Simulation summary

B1 hafnium nitride, +2% biaxial strain in the (111) plane / r2SCAN+D3(BJ)-ATM+SOC / volume: 11.8 A^3/atom [measured: unstrained HfN (Fm-3m): volume 11.53 Å³/atom (diffraction)]
magnesium cyanamide [P6_3/mmc], +2.25% shear strain between [1-100] and [0001] / GGA-PBEsol / strain energy per atom: 0.046 meV/atom / σ_shear: 0.073 GPa
Sr4CoCuAg2N2 [I4/mmm] / HSE06 hybrid DFT / mean density of states in a window of roughly ±0.2 eV centred on E_F: 0.353 states/eV per atom / spin polarization near E_F: -17.91 % / largest single-site spin moment (m_max): 1.843 Bohr magnetons
NaLaTe2 [P-3m1] / MGGAC / theoretical E_g (direct): 2.566 eV
ramsdellite-type titanium dioxide / GGA-PBEsol (remark: without LO-TO splitting) / highest Γ-point phonon frequency: 837 cm⁻¹ [measured: TiO2 (rutile, P42/mnm): highest zone-centre phonon 826 cm⁻¹ (B2g, highest Raman-active mode)]
ordered In0.5Ga0.25Al0.25P [R3m], on the lattice of In2GaAlAs4 / r2SCAN meta-GGA / average nearest-neighbor distance: 2.494 Å / average of the 4 shortest interatomic distances from the P site: 2.553 Å
ordered Mg0.25Cd0.5Zn0.25Se [P3m1] / DFT-LDA / volume: 25.7 A^3/atom
CsLuInF7 [Amm2] / r2SCAN meta-GGA (remark: doubtful) / direction-averaged hole mass m_h (harmonic mean): 6.153 m_0
NaGaGeO4 [I-4] / PET-OMAD-S (machine-learned potential) / bulk modulus B_0: 46 GPa
BeHg2Se2Te [Imm2] / MGGAC / direction-averaged hole mass m_h (harmonic mean): 0.254 m_0
La6AsP3Se2 [C2] / r2SCAN meta-GGA / mean density of states in a window of roughly ±0.4 eV centred on E_F: 0.334 states/eV per atom / ω_max(Γ) of the simulation cell: 257.2 cm⁻¹ / ΔH_mix relative to La3As2Se (Immm) and La3P2Se (Immm): 0.981 meV/atom
ordered Ga1.5Al0.5NP [Cmm2] / HSE06 hybrid DFT / theoretical E_g (direct): 0.397 eV / VRH shear modulus G: 74.24 GPa / Young's modulus E in the Hill approximation: 186.1 GPa / ν_VRH: 0.254 / empirically predicted hardness H_V: 11.21 GPa / polycrystalline longitudinal sound velocity: 7.129 km s⁻¹
RbLiCdSe2 [I-4m2], on the lattice of RbLiCdS2 / DD-PBE0 / theoretical E_g (direct): 2.824 eV
Bi8Te3S9 [Pm] / r2SCAN+D3(BJ) / volume: 27.6 A^3/atom
BaCdB2O5 [C2], on the lattice of BaMgB2O5 / HSE06+BSE / E_b^exc of the direct-exciton ground state: 0.766 eV / lowest optically allowed excitonic transition energy: 4.247 eV / real part of the complex refractive index at 589 nm with excitonic effects: 1.871
MgSiO3 [Ibam] / r2SCAN meta-GGA / ρ_calc: 2.389 g/cm^3 / average nearest-neighbor distance: 1.682 Å / lattice parameter a: 9.487 Å / b-axis length: 10.76 Å / c-axis length: 5.468 Å / average bond length from Mg to its 4 closest atoms: 1.934 Å [measured: MgSiO3 (enstatite (orthorhombic pyroxene), Pbca): density 3.198 g/cm³ (single crystal, 298 K)]